compound & space group & method & volume [Å³/atom] & observed \\
\hline
alpha-quartz GeO₂ & P3₂21, no. 154 & DFT (PBEsol) & 13.6 & volume 13.53 Å³/atom (diffraction) \\
Pt2GeSi & Pmc21 & DFT (PBE) & 16.2 & - \\
zinc-blende InP & F-43m & PBEsol+D3 & 24.8 & volume 25.41 Å³/atom (diffraction) \\
β1-NiZn & - & DFT (PBEsol) & 11.5 & volume 12.19 Å³/atom (diffraction) \\
Co₆PdPtSi₈ & R3, no. 146 & GFN1-xTB (tight binding) & 12.4 & - \\
LaBi₃Se₄ & Pm3̄m, no. 221 & PET-OMat-S (machine-learned potential) & 29.6 & - \\
GeBi₂Te₄ & R3m, no. 160 & rVV10 & 34.2 & GeBi2Te4 (R-3m): volume 29.61 Å³/atom (diffraction) \\
Hf₂Al & I4/mcm, no. 140 & SevenNet-l3i5 (machine-learned potential) & 20.4 & - \\
ReW₃S₄Se₄ & R3m, no. 160 & PBE+D3(BJ) & 18.2 & - \\
Ga₄TeSeS₂ & P3m1, no. 156 & PBE+D3(BJ) & 24.1 & - \\
La₂FeO₂S₂ & C2/m, no. 12 & DFT (PBEsol) & 17.8 & - \\
Cd₂MgZn₃O₆ & Cm, no. 8 & MACE-MPA-0 (machine-learned potential) & 13.7 & - \\